Mg$_{5}$NiO$_{6}$ in Amm2 was studied in r²SCAN+U, where its ΔH$_{f}$ equals -2.66 eV per atom.
The (001) facet of CuIn$_{2}$Sn$_{2}$ in P4bm (slab: large) was studied in r2SCAN meta-GGA, where its adsorption energy E$_{ads}$ of H at the r2SCAN level equals 0.44 eV.
The (1$\bar{2}$4) facet of Li$_{11}$O$_{16}$Ti$_{5}$ in P$\bar{1}$ was studied in the study of adsorption in HSE06 (starting from r²SCAN's structures), where its H adsorption energy (HSE06) equals -2.80 eV.
Within r²SCAN+D4, Bi$_{4}$Cl$_{3}$Nb$_{3}$O$_{12}$ in P1 is found to have a net magnetization of 0.00 μB/atom.
Within r²SCAN+rVV10, B$_{2}$BaSe$_{6}$ in Cmce is found to have a net magnetization of 0.00 μB/atom.
The (11$\bar{1}$) facet of Br$_{2}$Cl$_{4}$K$_{2}$PbSn in P2$_{1}$/c was studied in r²SCAN+rVV10 (remark: perhaps lowered by a distortion), where its surface energy per unit area equals 0.24 J m-2.
holmium niobate (HoNbO$_{4}$) in C2/c was studied in r2SCAN meta-GGA, where its bulk modulus B equals 159 GPa. As measured, HoNbO4 (C2/c) has a bulk modulus of 185 GPa (fergusonite, monoclinic, 300 K, high-pressure powder XRD).
Lu$_{2}$O$_{6}$W in P2/c was studied in r²SCAN+U, where its volumetric mass density equals 9.74 g/cc.
Be2Si2BAs5 in I-42d was studied in HSE06 hybrid DFT, where its computed bandgap equals 1.48 eV.
Within r2SCAN meta-GGA, CuS$_{6}$ScTi$_{2}$ in P312 is found to have an atomic volume of 18.7 Å³/atom.
CoHO$_{3}$P in R$\bar{3}$ was studied in r²SCAN+U+rVV10, where its energy cost of exfoliation per unit area (ΔE$_{exf}$) equals 17.5 meV/Å^2.
lithium metaplumbate (Li$_{2}$PbO$_{3}$) in C2/m was studied in G0W0 with spin-orbit coupling, where its computed bandgap equals 3.39 eV.
Within r²SCAN, against HSE06's band edges, Si substituting for P (SiP) in BHP in P6$_{3}$mc is found to have a defect donor level below the conduction band edge of 2.47 eV, an E$_{A}$ − E$_{V}$ of the dopant of 0.77 eV and a depth ΔE of the deepest defect level from the closer of E$_{c}$ and E$_{v}$ of 0.77 eV.
Within r2SCAN meta-GGA, Nb$_{4}$O$_{14}$Ru$_{3}$ in P4$_{2}$/mnm (remark: the magnetic order is undecided) is found to have a highest magnetic moment on any atom of 0.57 μ_B, a net magnetization of 0.10 T, an abs((N_↑ − N_↓)/(N_↑ + N_↓)) at E$_{F}$ of 100 % and a min(E$_{non}$-FM) − E$_{FM}$ of 4 meV per magnetic atom.
ordered CdTe$_{0.5}$S$_{0.5}$ in R3m was studied in r2SCAN meta-GGA, where its atomic volume equals 30.1 Å³/atom.
Within HSE06+D3, ilmenite-type magnesium metagermanate is found to have a computed smallest direct gap of 6.38 eV, a computed band-gap energy (incl. SOC) of 6.25 eV, a volumetric mass density of 5.09 g/cc and an energy relative to competing phases of -3 meV per atom. Experiment gives it a density of 4.97 g/cm³ (ilmenite). Experiment gives MgGeO3 (Pbca) an optical gap of 5.68 eV (polycrystal, 295 K, diffuse reflectance).
Within r²SCAN+rVV10, ZrRh2SnSb2 in P-42m is found to have a bulk modulus B of 133 GPa.
SbSe$_{2}$Ta$_{2}$ in P2$_{1}$/m was studied in r²SCAN+rVV10, where its atomic volume equals 21.2 Å³/atom.
The (101) facet of Ga$_{17}$N$_{3}$O$_{21}$ in Cm was studied in r²SCAN+rVV10 (remark: may be polar), where its surface energy per unit area equals 1.59 J m-2.
Within r2SCAN meta-GGA, the (001) facet of Ba$_{20}$OTe$_{19}$ in P$\bar{1}$ (remark: on (001), nearest to O) is found to have a dissociation barrier of adsorbed H$_{2}$ (r2SCAN) of 0.03 eV and a TS energy for H$_{2}$ bond scission calculated with the r2SCAN meta-GGA of -0.10 eV.
Ca4GeSi in P4/mmm was studied in r2SCAN meta-GGA, where its atomic volume equals 30.7 Å³/atom.
BFe$_{2}$Mn$_{2}$Sb$_{2}$ in I4/m was studied in r2SCAN meta-GGA, where its atomic volume equals 14.7 Å³/atom.
N$_{3}$Pa$_{2}$Te in P4/nmm was studied in r2SCAN meta-GGA, where its atomic volume equals 19.2 Å³/atom.
Within HSE06 hybrid DFT, Ca$_{3}$H$_{4}$O$_{8}$Si$_{2}$V$_{2}$ in P$\bar{1}$ is found to have a computed bandgap of 3.29 eV.